DFT results

crystal & symmetry & system & theory & remark & result & measured \\
\hline
LiTaO3(011) slab & Pnma & a half-occupied layer of O termination above a half-occupied layer of Li, a half-occupied layer of O and TaO, from the bulk band edges & r2SCAN & - & E_vac − E_VBM 7.91 eV & - \\
Ca3HfZr2N6(100) slab & C2/m & N termination above CaZr, N, N and CaHf, from the bulk band edges & r2SCAN & - & E_vac − E_VBM 3.46 eV & - \\
cubic Laves phase NaAu2 & - & - & r2SCAN & - & ΔHf -0.39 eV atom⁻¹ & - \\
LaCuNb2O7Br(001) slab & P4/mmm & a half-occupied layer of CuBr termination above O & r2SCAN & - & mean in-plane tensile surface stress 0.4 N/m & - \\
β-Ca2SiO4 & - & Ca-site Nd, on the 4e position, fractional coordinates 0.02, 0.0, 0.3 & HSE06 & 4f levels left out & ε(+1/0) − Ev 5.82 eV; Ec − ε(+1/0) 0.83 eV; ε(0/-1) − Ev 6.23 eV; Ec − ε(0/-1) 0.41 eV & - \\
sapphire (Al2O3) & - & Al-site Zr adjacent to Al-site Ge & HSE06 & some electrons of Ge_Al–Zr_Al(-4) may be the host's own; Ge_Al–Zr_Al(-4) may not be converged; the host may rearrange around Ge_Al–Zr_Al(-4); shallow levels aren't counted & lowest charge at which the defect is stable -4 e & - \\
Eu3Ag2(100) slab & P4/mbm & a half-occupied layer of Eu termination above Ag & r2SCAN & - & E_surf 0.68 J m⁻² & - \\
Zr3Fe2Si3(021) slab & Cmcm & ZrFe termination above Si & r2SCAN & - & work function φ 3.72 eV & - \\
ordered Sc0.25Ga0.75N(010) slab & Cm & ScGa3N4 termination above ScGa3N4, from the bulk band edges & HSE06 & - & electron affinity χ 2.33 eV & - \\
cubic GaP & - & Ga-site Ni, at the chemical potential limit most favorable to the defect & r²SCAN with HSE06 band edges & further charges may be stable & energy of formation for net charge 0 with the electron chemical potential at the VBM 1.67 eV; energy of formation for net charge -1 with the electron chemical potential at the VBM 2.33 eV; energy of formation for net charge -2 with the electron chemical potential at the VBM 3.96 eV; energy of formation for net charge -3 with the electron chemical potential at the VBM 6.20 eV & - \\
KBePO4 & Pna2_1 & Be-site Al, at the chemical potential limit most favorable to the defect & r²SCAN with HSE06 band edges & - & midgap formation energy 0.17 eV & - \\
1T-HfS2 & P-3m1 & La on Hf's site, in the growth that favours it most & r²SCAN+rVV10 with HSE06 band edges & further charges may be stable & energy of formation for net charge +3 with the electron chemical potential at the VBM 1.95 eV; energy of formation for net charge +2 with the electron chemical potential at the VBM 2.58 eV; energy of formation for net charge +1 with the electron chemical potential at the VBM 2.76 eV; energy of formation for net charge -1 with the electron chemical potential at the VBM 2.74 eV & - \\
MnPtF6(01-12) slab & R-3 & F termination above 2 F & r²SCAN+U & - & Mn magnetic moment (topmost sites, within atomic spheres) 4.15 μB & - \\
SrZn2(AsO4)2 & P2_1/c & As-site Si, 4e site at (0.06, 0.08, 0.75), most favorable growth conditions for the defect & r²SCAN with HSE06 band edges & further charges may be stable & energy of formation for net charge +1 with the electron chemical potential at the VBM 1.82 eV; energy of formation for net charge 0 with the electron chemical potential at the VBM 1.55 eV; energy of formation for net charge -1 with the electron chemical potential at the VBM 3.59 eV & - \\
K3B6O10Br & R3m & Br vacancy & r²SCAN with HSE06 band edges & - & ε(+1/0) − Ev 4.62 eV; Ec − ε(+1/0) 2.04 eV; ε(0/-1) − Ev 6.29 eV; Ec − ε(0/-1) 0.37 eV & - \\
Y2Mo2O7 & I4_1/a & - & r²SCAN+U & - & atomic volume 12.4 Å³ per atom & Y2Mo2O7 (Fd-3m): volume = 12.17 Å³/atom (diffraction) \\